DFT results

We ran DFT-r2SCAN on CaSb (space group P6_3/mmc, no. 194) and found that its average volume per atom is 32.6 Å³/atom.
When Hf3Zn2Pb (space group P4/mmm, no. 123) is calculated with MACE-MPA-0 (machine-learned potential) (remark: doubtful: it relaxed to a cell whose proportions differ from the given one's by over 8%), the average volume per atom is 19.9 Å³/atom.
We ran PET-MAD-S 1.6 (machine-learned potential) on Au3In5Sb (space group Imm2) and found that its average volume per atom is 24.1 Å³/atom.
We ran DFT-r2SCAN on HAlTeO5 (space group C2/c, no. 15) and found that its average volume per atom is 11.5 Å³/atom.
As measured, Mn3P (I-4) has a volume of 12.13 Å³/atom (diffraction). When Mn3P (space group Cmcm) is calculated with PET-OMat-S (machine-learned potential) (remark: not the ground state), the average volume per atom is 11.5 Å³/atom.
We ran DFT-r2SCAN on Hf2MnIn (space group P4/mmm, no. 123) and found that its average volume per atom is 18.4 Å³/atom.
We ran DFT-PBEsol on Hf8Al (space group I4/mmm, no. 139) and found that its average volume per atom is 20.8 Å³/atom.
When Hf2AlSi2 (space group Immm) is calculated with DFT-PBEsol, the average volume per atom is 16.4 Å³/atom.